Simulation summary

[PET-OMAD-S (machine-learned potential)] As2 Y1 Zr1 in R-3m, No. 166: enthalpy of formation = -1.40 eV atom⁻¹
[PBEsol] As1 Ge1 P1 Sn1 in R3m, No. 160, on the lattice of ZnGePAs: (ρλ)_ab = 8.953 10⁻¹⁶ Ω m², product of resistivity and electron mean free path along the c direction = 9.535 10⁻¹⁶ Ω m²
[PET-OMAD-S (machine-learned potential)] Pb3 Se1 Sn1 Te3 in R3m, No. 160: elastic modulus C44 = 41.17 GPa, Poisson's ratio νH in the Hill approximation = 0.282, longitudinal wave speed cL in a polycrystal = 2.945 km/s, aggregate shear-wave velocity VS = 1.623 km/s, Debye temperature from elastic constants = 170.4 K
[PBEsol] Cu1 In1 S1 Te1 in Cc, No. 9: mean bond length at the S site for 4-fold coordination = 2.396 Å, mean bond length at the Te site for 4-fold coordination = 2.685 Å
[vdW-DF-C09] Cd3 Se2 Te1 in I-4m2, No. 119: effective mass of electrons = 0.05 mₑ
[r2SCAN] Be1 Os1 Si1 in I4mm, No. 107: V/N = 11.3 Å³ per atom
[PBEsol] Ge4 S1 Se2 Te1 in R3m, No. 160 (remark: doubtful: it relaxed to a cell whose proportions differ from the given one's by over 8%): enthalpy of formation = -0.20 eV atom⁻¹
[PET-OMAD-S (machine-learned potential)] rock-salt indium(III) nitride: B0 = 172 GPa; vs experiment: bulk modulus 170 GPa
[r²SCAN+rVV10] Cl6 Pb1 Tl2 in P-3m1, No. 164 (remark: doubtful: it relaxed to a cell whose proportions differ from the given one's by over 8%): V/N = 27.4 Å³ per atom
[PBEsol] SrGaSi in Pmmm: enthalpy of formation = -0.51 eV atom⁻¹
[PBEsol] As2 In6 P1 Sb3 in P3m1, No. 156: enthalpy of formation = -0.10 eV atom⁻¹
[PBEsol] Ag2 Ni2 Sb1 Sn1 in P4mm, No. 99: V/N = 16.6 Å³ per atom
[LDA] BaRaZrSnO6 in F-43m: aggregate shear-wave velocity VS = 3.572 km/s, Debye temperature from elastic constants = 488.6 K
[GW (G₀W₀@r²SCAN)] NaTaN2 in I-42d: computed lowest direct band-gap energy E_dir = 3.950 eV
[HISS] Al1 Co1 Ir1 Ni1 in Pmmm, No. 47 (remark: doubtful: it relaxed to a cell whose proportions differ from the given one's by over 8%): longitudinal wave speed cL in a polycrystal = 4.827 km/s, aggregate shear-wave velocity VS = 2.279 km/s, Debye temperature from elastic constants = 326.0 K
[PBEsol] Al3 Ga1 In2 P6 in P3m1, No. 156: B0 = 78 GPa
[rigid-ion Morse (force field)] B8 barium monoxide, +1% biaxial strain in the (10-10) plane: strain energy per atom = 1.273 meV per atom, average in-plane stress (σxx + σyy)/2 (tensile > 0) = 0.968 GPa
[PBEsol] Nb2 Ni1 Si2 in Immm, No. 71 (remark: without LO-TO splitting): maximum zone-center phonon frequency (no LO-TO splitting) = 489 1/cm
[PBEsol] Al2B2AsBi3 in C2: enthalpy of formation = 0.39 eV atom⁻¹
[HSE06+D3] ScClI2 in C2/m: computed electronic band gap = 3.27 eV
[r2SCAN] Cd2 Ge1 P4 Si1 in I-4, No. 82: min. optical phonon freq. at Γ (imag. as negative) = 67.04 1/cm, mean κ_lat (T = 300 K) = 13.14 W/(m·K), phonon thermal conductivity κph in the plane normal to c at 300 K = 13.35 W/(m·K), κL,c(300 K) = 12.72 W/(m·K), directionally averaged lattice thermal conductivity at 300 K without isotope scattering = 13.49 W/(m·K)
[LDA] I3 Li2 Tl1 in P-4m2, No. 115: elastic modulus C33 = 31.95 GPa, elastic modulus C44 = 4.21 GPa, Poisson's ratio νH in the Hill approximation = 0.369, longitudinal wave speed cL in a polycrystal = 2.338 km/s, aggregate shear-wave velocity VS = 1.065 km/s, Debye temperature from elastic constants = 112.8 K
[TASK] Ag2 Ca1 Se1 Te1 in P3m1, No. 156: effective mass of electrons = 0.20 mₑ
[PET-OMat-S (machine-learned potential)] Ta5Pd in P4/mmm: B0 = 189 GPa
[PBEsol] aluminium in Fm-3m, No. 225 (remark: doubtful): longitudinal wave speed cL in a polycrystal = 6.658 km/s, aggregate shear-wave velocity VS = 3.325 km/s, Debye temperature from elastic constants = 438.4 K; vs experiment: longitudinal speed of sound 6400 m/s, or 6.4 km/s (298 K), transverse speed of sound 3 km/s (approximate value), Debye temperature 428 K (fcc)
[PBEsol] Ge1 Mo5 Si4 in P4/mmm, No. 123: V/N = 14.0 Å³ per atom
[PBEsol] N1 Re3 in P-6m2, No. 187: V/N = 12.1 Å³ per atom
[LAK] Al3 As2 In1 P2 in Pmm2, No. 25, on the lattice of GaAl3P2As2: computed electronic band gap = 1.93 eV
[PBEsol] Mo1 V6 in R-3, No. 148, +1.5% biaxial strain in the (0001) plane: computed electronic band gap = 0.00 eV
[PBEsol] Al1 P1 Si1 in R3m, No. 160: computed electronic band gap = 1.00 eV
[SevenNet-l3i5 (machine-learned potential)] Al2 Cu4 Nb1 Ti1 in Pmm2, No. 25: B0 = 138 GPa
[r²SCAN+rVV10] Se1 Te7 W4 in Cm, No. 8, +1.6% uniaxial strain along [001], other dimensions held (remark: without LO-TO splitting): maximum zone-center phonon frequency (no LO-TO splitting) = 262 1/cm